Simulation summary

| Crystal | Space group | Method | Calculated smallest direct gap [eV] | observed |
|---|---|---|---|---|
| TaBiBa2O6 | Pmm2, #25 | PBE0 | 3.988 | TaBiBa2O6 (R-3): band gap = 3.2 eV (film, 40 nm, optical absorption) |